First-principles data

rhombohedral BaRh3 intermetallic [R-3m]
functional: DFT-r2SCAN
interband ε2 at 0.5 eV: 135
interband ε2 at 0.75 eV: 63
interband ε2 at 1 eV: 49
interband ε2 at 1.25 eV: 40
interband ε2 at 1.5 eV: 31
interband ε2 at 2 eV: 22

triclinic C6H8O6U [P-1]
functional: r2SCAN+rVV10
effective hole mass 26° away from the [1−11] direction: 17 m_e
effective hole mass 11° away from the [110] direction: 19 m_e
effective hole mass 19° away from the [1−1−1] direction: 35 m_e

monoclinic calcium lanthanum manganese oxide Ca3LaMn4O12 [Pm]
functional: r2SCAN+U
magnetization: 0.70 T
spin polarization at EF: 100 %

tetragonal lanthanum tin antimonide La8Sn5Sb [I-4]
functional: DFT-r2SCAN
C16: -0.3 GPa

tetragonal La14YSc intermetallic [P4/mmm]
functional: DFT-r2SCAN
per-atom electron population of the occupied Sc(3d) states: 1.4
barycentre of the filled part of the Sc 3d band referenced to the Fermi energy: -0.68 eV

BaY2F8 [I-42m]
functional: DFT-HSE06
theoretical band gap: 9.16 eV

Sr2Ca2Bi2Cu3O10 [I4/mmm]
functional: DFT-r2SCAN
volume per atom: 13.9 Å^3/atom

Ca2Fe2P2N [C2/m]
functional: DFT-r2SCAN
distance to the convex hull: 0.0 meV atom⁻¹
atomisation energy per atom: 4.54 eV atom⁻¹
density: 3.86 g cm⁻³

tetragonal zinc indium aluminum sulfide ZnInAlS4 [I-4]
functional: DFT-r2SCAN
theoretical hydrostatic deformation potential of the lowest direct gap (dE/d ln V): -2.74 eV
K: 44.9 GPa

orthorhombic copper tantalum sulfide CuTaS3 [Pnma]
functional: DFT-HSE06
theoretical Eg^dir: 1.19 eV
theoretical band gap in the presence of spin-orbit coupling: 1.15 eV
theoretical direct gap Eg,dir with spin-orbit coupling included: 1.19 eV
experiment: band gap 1.24 eV (photoluminescence)

trigonal lanthanum yttrium uranium oxide LaYUO6 [P-31c]
functional: DFT-r2SCAN
minimum uranium–oxygen bond distance d_min: 2.09 angstrom
minimum yttrium–oxygen bond distance d_min: 2.26 angstrom
minimum lanthanum–oxygen bond distance d_min: 2.48 angstrom

MgSc2TaN4 [P2/m]
functional: DFT-r2SCAN
volume per atom: 10.8 Å^3/atom